Simulation summary

Crystal	Space group	System	experiment	Functional	Result
Y4N3	R-3m	-	-	r²SCAN+rVV10	specific surface energy of the easiest face in its most favourable termination 1.42 J m⁻²; work function of the most stable termination of the lowest-energy surface 4.40 eV
NaLiRh5CuAu4In20	Cm	(100) surface	-	RPBE	non-dissociative CO$_{2}$ adsorption energy with the RPBE functional -0.54 eV
double perovskite Ba$_{2}$ScTaO$_{6}$	-	-	band gap 4.66 eV (powder, diffuse reflectance)	hybrid DFT (HSE06)	calculated energy gap 4.70 eV
YSc$_{2}$Mg$_{12}$Si	P2$_{1}$/m, No. 11	-	-	DFT (r2SCAN)	density 2.23 g/cc; decomposition energy ΔE$_{d}$ (compound minus competing phases) 73 meV per atom; cohesive energy 2.43 eV per atom; DOS(E$_{F}$) 0.51 per eV per atom
Ba2SbF	R-3m	-	-	r²SCAN+rVV10	density 5.39 g/cc; decomposition energy ΔE$_{d}$ (compound minus competing phases) 264 meV per atom; cohesive energy 4.18 eV per atom
ordered Mg$_{0.5}$Zn$_{0.5}$O	Pmc2$_{1}$, No. 26	-	-	DFT (r2SCAN)	shear modulus μ 46 GPa; Young's modulus E 124 GPa
Ge$_{2}$BrF$_{3}$	P2$_{1}$2$_{1}$2$_{1}$, No. 19	-	-	r²SCAN+rVV10	formation energy from the elements -1.77 eV per atom
Ti3Ge	I-4	(310) surface	-	DFT (r2SCAN)	surface energy 1.91 J m⁻²
ZrZn$_{3}$	Pm$\bar{3}$m, No. 221	-	-	DFT (r2SCAN)	shear modulus μ 45 GPa; Young's modulus E 119 GPa
Cu$_{3}$ScS$_{3}$	R$\bar{3}$, No. 148	-	-	DFT (r2SCAN)	density 4.85 g/cc; decomposition energy ΔE$_{d}$ (compound minus competing phases) 9 meV per atom; cohesive energy 4.44 eV per atom
MgBe$_{2}$Te$_{2}$Se	P3m1, No. 156	-	-	r²SCAN+rVV10	volume 23.7 Å3/atom
ammoniated mercury	Pmma, No. 51	-	-	vdW-DF3-opt2	volume 15.1 Å3/atom